Simulation summary

Compound  Space group  System  Method  Remark  Result  lab value
BiLi2SbTe4  P2/m  point defect Sb_Bi^×, 32-site supercell, all Δμ = 0 relative to the elemental phases  r2SCAN meta-GGA  -  formation energy 0.4 eV  -
InAl3As4  I212121  neutral As vacancy (next to 3 Al and 1 In), 32-atom cell, from the pure elements  DFT (PBEsol)  -  formation energy 3.2 eV  -
InPt4NiFe2  Fmmm  -  DFT (PBEsol)  -  formation energy -0.2 eV/atom  -
TaNb2N3  P21/m  H substituting for N (next to 2 Nb and 4 Ta), 1 in 12  r2SCAN meta-GGA  -  density of states within about 0.4 eV of the Fermi level 0.311 states/eV per atom  -
ordered Ba0.8Sr0.2Au  P4/mmm  (110) slab, 11.0 Å slab  HSE06 hybrid DFT  -  work function 2.3 eV  -
Bi2Ti6N  P-3m1  (0001) slab, 19.2 Å slab  HISS  -  work function 4.0 eV  -
Sn2Pb3SeTe4  Imm2  (100) slab, 8.9 Å slab  HSE06 hybrid DFT  -  calculated band gap 0.9 eV  -
In7AsSb6  Cm  point defect Cd_In (site 7 of 7), 1 out of 21  HSE06 hybrid DFT  doubtful: it includes the strain energy of another functional's geometry  substitution energy 0.8 eV  -
WMoS3  Pm  -  SevenNet-l3i5 (machine-learned potential)  -  formation energy -0.6 eV/atom  -
NaBiTi2O6  R3  neutral Na vacancy, 40-atom cell  r2SCAN meta-GGA  -  largest spin moment on one atom 0.170 μB  -
PuIr2Si2  P4/nmm  -  DFT (PBEsol)  not the ground state  magnetic moment 1.0 μB/atom  -
Ga6Ti  P63/mmc  point defect Mg_Ti, 1 out of 6  DFT-LDA  doubtful: it includes the strain energy of another functional's geometry  substitution energy 2.0 eV  -
IrAsTe  P21/c  -  DFT-LDA  doubtful: the gap is so narrow that the bands may be crossed or inverted  calculated smallest direct gap 0.571 eV  -
Ga4In3As7  P1  point defect V_Ga^× (site 4 of 4), 28-site supercell, all Δμ = 0 relative to the elemental phases  SevenNet-0 (machine-learned potential)  -  formation energy 1.9 eV  -
Al2PbGaPt12  I4/mmm  -  DFT (PBEsol)  -  volume 15 Å³/atom  -
AuIr2Te4  Fd-3m  point defect I_Te, 1 out of 32  r2SCAN+SOC  doubtful: it includes the strain energy of another functional's geometry  substitution energy 0.6 eV  -
MgLiN  F-43m  (110) slab, 8.8 Å slab  sX-LDA  -  calculated smallest direct gap 1.946 eV  bulk MgLiN (alloy, Fm-3m): band gap = 3.2 eV (photoacoustic spectroscopy)
ordered In0.25Al0.75P0.75As0.25  Cm  (010) slab, 7.9 Å slab  HSE06 hybrid DFT  -  calculated band gap 2.1 eV  -
TiBaF6  -  (11-20) surface slab, film thickness ~7 Å  HSE06 hybrid DFT  -  ionization potential 10.9 eV  -
Al6SbPAs4  Cm  -  PET-OMAD-S (machine-learned potential)  -  bulk modulus 66 GPa  -
Sn5SrTe6  C2/m  (010) slab, 20.2 Å slab  HISS  -  calculated smallest direct gap 0.822 eV  -
CsNaTlSb  R3m  -  DFT (PBEsol)  -  volume 38 Å³/atom  -
Ca3Zn4  Immm  -  r2SCAN meta-GGA  -  volume 24 Å³/atom  -
Pd2BaGe  R-3m  -  rMS-RPBEl  -  density of states within about 0.2 eV of the Fermi level 0.577 states/eV per atom; mean Fermi velocity 5.759 10⁵ m/s  -